Simulation summary

Ti (Fm-3m) by EAM (force field) => cell volume per atom 17.9 A^3/atom [observed: Ti (P63/mmc): volume = 17.66 Å³/atom (diffraction)]
CoAg₃Cu₂ (No. 99) by PET-OMat-S (machine-learned potential) => enthalpy of formation 0.16 eV/atom
Ga₃AlO₆ (No. 8) by PET-MAD-S 1.6 (machine-learned potential) => cell volume per atom 10.3 A^3/atom
K₂VCS (No. 187) by GGA-PBE => cell volume per atom 23.1 A^3/atom
RbLiBa₂Cl₆ (No. 123), 3 GPa by RPBE => electron band mass 0.59 m_0
Li₂NiVF₇ (No. 74) by PBE+U => enthalpy of formation -2.91 eV/atom
SnPbO₂ (No. 129) by rev-vdW-DF2 => cell volume per atom 19.3 A^3/atom
Mg₂Cu₃Zn (No. 166) by GGA-PBE => cell volume per atom 14.8 A^3/atom
Na₂H₂SbCl (No. 6) by GLLB-SC (remark: doubtful) => hole effective mass m_h* harmonically averaged over directions 0.768 m_0
Na₂Zn₂O₃ (No. 96), ε_biax = +2% in the (100) plane, all other strains zero by GGA-PBEsol => electron band mass 0.23 m_0
KNaCr2Se4 (C2/m), spins alternating (010) planes by GGA-PBEsol => cell volume per atom 21.3 A^3/atom
GeSi₇ (No. 6) by GGA-PBE => a-axis length 6.400 Å, cell length b 3.874 Å, unit-cell parameter c 6.708 Å, D_calc 2.688 g/cm3, average nearest-neighbor distance ⟨d_NN⟩ 2.369 Å, β (conventional cell) 90.00 degrees
YSi₂NbO₈ (No. 82) by SevenNet-l3i5 (machine-learned potential) => cell volume per atom 10.3 A^3/atom
FeCoB₂ (No. 11), (010) in-plane biaxial strain of -1.2% by GGA-PBEsol => calculated band gap 0.00 eV
double perovskite Cs₂NaYF₆ by RPBE => cell volume per atom 20.9 A^3/atom
Al₂InN₃ (No. 164), (0001) in-plane biaxial strain of +2% by GGA-PBE (remark: doubtful) => hole effective mass m_h* harmonically averaged over directions 0.820 m_0
WNbSi4 (C2/m) by DFT-LDA => cell volume per atom 13.7 A^3/atom
TaVO5 (Cm), +4.5% uniaxial strain along [100] by PET-OMAD-S (machine-learned potential) => E_strain 14.60 meV/atom, σ (uniaxial, tension positive) 8.352 GPa
ZnO (P42/mnm) by r²SCAN => frequency of the lowest Γ-point optical mode (negative values denote imaginary frequencies) 66.38 cm⁻¹
Bi₂Sb₂Se₃Te₃ (No. 12) by DFT-LDA => cell volume per atom 29.7 A^3/atom
C15 ZrV₂, (001) in-plane biaxial strain of +1.2% by GGA-PBEsol => frequency of the lowest Γ-point optical mode (negative values denote imaginary frequencies) 106.3 cm⁻¹
Al₅AsSb₄ (No. 160) by PET-OMat-S (machine-learned potential) => cell volume per atom 28.9 A^3/atom
CdZnGa₄O₈ (No. 216) by DFT-LDA => electron band mass 0.23 m_0
2H-SiC (P63mc), started as wurtzite by GGA-PBE => energy per atom referenced to the R3m structure 2.74 meV/atom